[DFT-PBEsol] Sc3Ga3WO12 (No. 146): energy of formation = -2.64 eV per atom
[r²SCAN+D3(BJ)] C16H10O4S10 (No. 2), under 1 GPa pressure: volume = 12.4 Å³ per atom [measured: C16H10O4S10 (P-1) at ambient pressure: volume 13.41 Å³/atom (110 K, diffraction)]
[DFT-PBEsol] PdCoNiAuIn6 (No. 6), (001) plane strained biaxially by +3%, remaining dimensions unchanged: calculated band gap = 0.00 eV
[optB86b-vdW] Fe3Pt2Ni (No. 156) (remark: doubtful: it includes the strain energy of another functional's geometry): energy of formation = 0.01 eV per atom
[DFT (LDA)] Y4Pt3Ga (No. 25), (001) in-plane biaxial strain of -2%: calculated band gap = 0.00 eV
[RPA@r²SCAN] LaAg2Sn2 (No. 139): energy of formation = -0.45 eV per atom
[hybrid DFT (HSE06)] TaNbPd6 (P-6m2), +1% biaxial strain in the (11-20) plane: density of states within about 0.2 eV of the Fermi level = 0.384 states/eV per atom
[r²SCAN+D3(BJ)] nitronium nitrate (N2O5) (P63/mmc): mean electron mass = 7.07 electron masses